Computed values

Rb$_{4}$Pd$_{2}$SeS$_{3}$ (Cm, monoclinic)
functional: DFT-HSE06
cell volume per atom: 27.5 Å³/atom

delafossite silver gallium oxide (R$\bar{3}$m, rhombohedral), uniaxial [11$\bar{2}$0] strain of +1%
functional: GW (G0W0 from HSE06)
calculated lowest direct bandgap: 3.822 eV
experiment: unstrained AgGaO2 (β, cristobalite structure, Pna21): band gap 2.18 eV

cadmium selenide (R3m, rhombohedral), in the CdS lattice
functional: DFT-r2SCAN
remark: without LO-TO splitting
highest Γ-point phonon frequency: 231 cm^-1

gallium nitride, uniaxial strain ∥ [1$\bar{1}$00]: +2.4%, transverse dimensions constant
functional: GFN1-xTB (tight binding)
strain energy per atom: 3.963 meV atom⁻¹
uniaxial stress σ (positive in tension): 4.002 GPa

LiTcF$_{6}$ (Fm$\bar{3}$m, cubic)
functional: AM05
wavenumber of the lowest-lying optical phonon at the Brillouin zone centre (negative if imaginary): -49.77 cm^-1

LiMgBi (P6$_{3}$mc, hexagonal)
functional: DFT-HSE06
calculated band-gap energy: 0.68 eV
experiment: LiMgBi (antifluorite type, F-43m): band gap 0.4 eV

AlN (P42/mnm), at 3 GPa
functional: DFT-r2SCAN
cell volume per atom: 10.6 Å³/atom
experiment: AlN (P63mc) at ambient pressure: volume 10.43 Å³/atom (diffraction)

Ni$_{2}$Ag$_{2}$SnSb (P4mm, tetragonal), in the Ag$_{2}$Au$_{2}$SnSb lattice
functional: DFT-r2SCAN
mean NN distance: 2.720 Å
average distance from the Ni site to its 9 nearest neighbors: 2.921 Å